| crystal | symmetry | system | theory | remark | highest Γ-point phonon frequency [cm^-1] | observed |
|---|---|---|---|---|---|---|
| tetragonal BiO6ScTi2 | I4mm, no. 107 | - | PET-OMat-S (machine-learned potential) | without LO-TO splitting | 795 | - |
| rhombohedral AsBi2Te | R-3m, no. 166 | - | PBEsol | without LO-TO splitting | 138 | - |
| monoclinic Bi2F8Fe | C2/m, no. 12 | - | PET-OMat-S (machine-learned potential) | without LO-TO splitting | 507 | - |
| orthorhombic Cl2Zn | Pnnm, no. 58 | - | PBEsol | without LO-TO splitting | 300 | - |
| monoclinic O4ScY | Cm, no. 8 | - | SevenNet-0 (machine-learned potential) | without LO-TO splitting | 679 | - |
| InGaSb2 | P3m1 | - | LDA | without LO-TO splitting | 214 | - |
| Mg4CdSnS6 | P2/m | - | MACE-MPA-0 (machine-learned potential) | without LO-TO splitting | 360 | - |
| orthorhombic ordered AlP0.5As0.5 | Pmn21, no. 31 | - | GFN1-xTB (tight binding) | without LO-TO splitting | 422 | - |
| monoclinic Cl4Cs2O2U | C2/m, no. 12 | biaxially strained by +3% in the (010) plane | r2SCAN | without LO-TO splitting | 906 | unstrained Cl4Cs2O2U (C2/m): highest zone-centre phonon = 922 cm⁻¹ (infrared spectroscopy) |
| cubic perovskite NaNbO3 | - | - | PET-OMat-S+D3(BJ) (machine-learned potential) | without LO-TO splitting | 528 | - |
| C10H4N2S2 | P-1 | - | PET-OMAD-S+D3(BJ) (machine-learned potential) | without LO-TO splitting | 3105 | - |
| tetragonal I4KLa | P4/mmm, no. 123 | - | PBEsol | without LO-TO splitting | 127 | - |
| tetragonal Ba2GaMg4Sn3 | P-4m2, no. 115 | - | PET-OMat-S (machine-learned potential) | without LO-TO splitting | 242 | - |
| Hf3Rh2AuAl3 | P-62m | - | SevenNet-0 (machine-learned potential) | doubtful: it relaxed to a cell whose proportions differ from the given one's by over 8%; without LO-TO splitting | 285 | - |
| Ta2VWC3 | Cm | - | PET-OMat-S (machine-learned potential) | without LO-TO splitting | 737 | - |
| NbRuFeIn | F-43m | - | PET-OMat-S (machine-learned potential) | without LO-TO splitting | 213 | - |